DFT results

[DFT-PBE] Heusler Cu2InSc (1 1 0) surface, 8.9 Å film: density of states within about 0.2 eV of the Fermi level = 0.584 states/eV per atom
[r²SCAN+rVV10] 2H-Te2W, Bi(Te) center, 1 in 16: computed widest gap near the Fermi level = 0.692 eV, computed gap between filled and empty levels = 0.000 eV; vs observed: Te2W (6-layer polytype, Pmn21): band gap 0.03 eV (film, doped, 2 layers, 10 K, ARPES)
[DFT-PBEsol] ferroelectric LiNbO3: static permittivity = 38.5; vs observed: static permittivity 28 (single crystal, along polar axis)
[DFT-HSE06] LaScTe3 (P3m1), 2D sheet, 2 layers (remark: doubtful): electron affinity = 3.83 eV
[RPBE] HSi3, 2D sheet: electron affinity = 3.67 eV
[r²SCAN+rVV10] MgO4Sn2Zn (Cmmm) (remark: doubtful: it includes the strain energy of another functional's geometry): energy of mixing from Mg3ZnO4 and Sn3ZnO4 in the Cmmm structure = 208.5 meV/atom
[DFT-PBE] K2Se3 (Cmc21): volume = 32.0 Å³/atom; vs observed: volume 30.89 Å³/atom (diffraction)
[DFT-r2SCAN] CHf4N3 (C2/m), Zr(Hf) center (next to 1 C and 5 N), 12.5% Zr: lattice constant a = 10.68 Å, lattice constant b = 3.219 Å, lattice constant c = 5.576 Å, mean distance from the doped site to its 6 nearest neighbours = 2.305 Å, change in volume per atom = 0.646 %
[LAK] In3O6Sc (R3), Ca(Sc) center, 1 in 4: net spin moment of the cell = 0.998 μB, largest spin moment on one atom = 0.076 μB
[HSE06@PBE] Li3PS4 (1 0 0) surface (I-42m), 14.0 Å film: computed band gap = 3.12 eV
[DFT-r2SCAN] PtSeTe (P3m1), Sb(Te) center, 11.1% Sb (remark: doubtful): density of states within about 0.4 eV of the Fermi level = 0.265 states/eV per atom
[PBE+D3(BJ)] zinc-blende GaN (1 1 0) surface, 4.8 Å film (remark: doubtful: it includes the strain energy of another functional's geometry): surface energy = 2.12 J/m2
[DFT (LDA)] MoW2 (10-10) surface (P-3m1), 7.7 Å film: density of states within about 0.2 eV of the Fermi level = 0.885 states/eV per atom
[DFT-PBE] FeZr2 (I4/mcm) (remark: doubtful: it includes the strain energy of another functional's geometry): energy of formation = -0.15 eV/atom
[DFT-PBEsol] Ge3Si2Sn (P3m1): bulk modulus = 68 GPa
[r²SCAN+rVV10] CrOCl (Pmmn), sheet, 2 layers: mean distance to the nearest neighbour = 2.088 Å, height between the outermost atoms = 12.78 Å, mean spacing of the layers = 7.713 Å